Task: estimate the LDA result for PtAu7 in Fm-3m (remark: doubtful: it includes the strain energy of another functional's geometry).
Answer: formation energy per atom 0.1 eV per atom

Q: What does HSE06@PBE give for In2GaAlO6 in Cm (+1.5% uniaxial strain along [010])?
A: The calculated minimum direct band gap is 3.623 eV.

Q: What does optB88-vdW give for cubic Cs2AgAsBr6 in #225?
A: The V/N is 34 Å^3/atom.

Q: What does GGA-PBEsol give for orthorhombic HfCoP in #62?
A: The calculated density is 11.27 g/cm3, the mean nearest-neighbour distance is 2.384 Å, the length of lattice vector a is 6.207 Å, the cell parameter along the b axis is 3.635 Å, the c-axis lattice parameter is 7.012 Å and the average Hf-site bond length (13 nearest neighbors) is 2.800 Å.
Measurements on HfCoP (Pnma) find a = 6.295, b = 3.668, c = 7.175 Å (on the paper's own axes).

Task: estimate the PET-MAD-S 1.6 (machine-learned potential) result for tetragonal PbTiO3 in P4mm (-1% uniaxial strain along [001]).
Answer: V/N 13 Å^3/atom
Experimentally, unstrained PbTiO3 (P4mm) has a volume of 12.67 Å³/atom (158 K, diffraction).

Q: What does RPBE+D3 give for cubic Sr3AsCl3 in #221 (fixed Sr3PCl3 cell)?
A: The me* is 0.42 m0.

Q: What does GGA-PBE give for InGa3N4 in Pm?
A: The hole effective mass (harmonic mean over directions) is 0.299 m0.

Task: estimate the rev-vdW-DF2 result for hexagonal ScBN2 in #187.
Answer: formation energy per atom 0.2 eV per atom

Q: What does PBE+D3(BJ) give for CdI2-type HfS2 (remark: without LO-TO splitting)?
A: The ω_max(Γ) is 333 cm⁻¹.
In experiments on HfS2 (P-3m1), the highest zone-centre phonon is 336 cm⁻¹ (single crystal, Raman scattering).

Task: estimate the GGA-PBE result for Na2CO3 in C2/m (remark: doubtful).
Answer: hole effective mass (harmonic mean over directions) 3.106 m0

Task: estimate the GGA-PBEsol result for rhombohedral BiFeO3 in #160 (external pressure of 8 GPa).
Answer: V/N 11 Å^3/atom
When BiFeO3 (R3c) at ambient pressure is measured, the volume is 12.47 Å³/atom (295 K, diffraction).

Task: estimate the GGA-PBE result for trigonal HgMnS2 in #156 (remark: not the ground state).
Answer: magnetization M 1.2 μ_B/atom

Task: estimate the LDA result for HfZrCN in Cm (-0.8% uniaxial strain along [100]).
Answer: V/N 12 Å^3/atom

Task: estimate the GGA-PBEsol result for a 2D slab of BiSbSeTe2.
Answer: hole effective mass (harmonic mean over directions) 0.804 m0

Task: estimate the GGA-PBEsol result for B-Ta2O5 (remark: doubtful: it includes the strain energy of another functional's geometry).
Answer: formation energy per atom -2.9 eV per atom
Experimentally, Ta2O5 (β) has a formation enthalpy of -489 kcal/mol (powder, 298.15 K, combustion bomb calorimetry).

Q: What does MACE-MPA-0 (machine-learned potential) give for cubic In2S in #224?
A: The V/N is 42 Å^3/atom.

Task: estimate the r²SCAN result for monoclinic IrCoNi2Si4 in #6 (remark: doubtful: it includes the strain energy of another functional's geometry).
Answer: formation energy per atom -0.5 eV per atom

Q: What does GGA-PBE give for trigonal ordered Si0.5Sn0.5 in #156?
A: The formation energy per atom is 0.2 eV per atom.

Task: estimate the GGA-PBEsol result for rhombohedral CaSnO3 in #148 (under uniaxial strain of +1% in the [0001] direction).
Answer: frequency of the lowest Γ-point optical mode (negative values denote imaginary frequencies) 150.5 cm⁻¹, average high-frequency dielectric constant 3.875, n∞ (orientational average) 1.969 and birefringence (ne − no) -0.088

Task: estimate the GGA-PBE result for rhombohedral ZrSi4CGe4 in #160.
Answer: V/N 20 Å^3/atom

Task: estimate the r²SCAN result for tetragonal PbZnSnSe4 in #82 (under uniaxial strain of -1% in the [001] direction).
Answer: energy relative to the unstrained structure 0.239 meV per atom and σ_uniaxial (tensile > 0) -0.245 GPa

Task: estimate the PET-MAD-S 1.6 (machine-learned potential) result for wurtzite ZnSe in #186 (+3% isotropic strain within the (0001) plane).
Answer: V/N 24 Å^3/atom
Experiment gives unstrained ZnSe (P63mc) a volume of 22.39 Å³/atom (diffraction).

Q: What does GGA-PBE give for trigonal CdHgZn2S4 in #156 (P3m1 ordering, 30% unlike pairs)?
A: The me* is 0.11 m0.

Task: estimate the GGA-PBE result for hexagonal ordered Pt2Ge0.5Si0.5 in #187 (external pressure of 2.5 GPa).
Answer: calculated band gap 0.0 eV

Q: What does r²SCAN give for Hf2ZrGeO8 in P2/m (-1% biaxial strain in the (001) plane)?
A: The d_max from Zr to its first coordination shell is 2.117 Å and the strain component in the direction normal to (001) is 1.195 %.

Task: estimate the GGA-PBE result for tetragonal Ag2SnCl6 in #128.
Answer: formation energy per atom -0.7 eV per atom

Task: estimate the RPBE result for rhombohedral ordered Al1.5Ga0.5O3 in #146 (remark: doubtful: it includes the strain energy of another functional's geometry).
Answer: formation energy per atom -2.5 eV per atom

Task: estimate the GGA-PBE result for hexagonal Ru6GeSi2 in #189.
Answer: density of states N(E) averaged over approximately EF ± 0.2 eV 0.890 states/eV per atom

Task: estimate the GFN1-xTB (tight binding) result for 3R-MoS2 in #160 (remark: doubtful: it relaxed to a cell whose proportions differ from the given one's by over 8%).
Answer: calculated minimum direct band gap 1.379 eV

Task: estimate the SevenNet-l3i5+D3(BJ) (machine-learned potential) result for MgZn2O3 in Cm (Cm order with 44% unlike pairs).
Answer: formation energy per atom -1.9 eV per atom

Q: What does GGA-PBEsol give for inverse Heusler Mn2CoAl in #216 (+2.4% isotropic strain within the (001) plane) (remark: doubtful)?
A: The largest local spin magnetic moment μ_spin is 2.524 Bohr magnetons, the energy relative to the unstrained structure is 11.19 meV per atom and the average in-plane stress (tensile positive) is 6.610 GPa.

Task: estimate the PBE+D3(BJ) result for a 2D slab of As2S3 (in-plane uniaxial ε = +2%, ⊥ shortest lattice translation, other dimensions kept constant).
Answer: IP 5.6 eV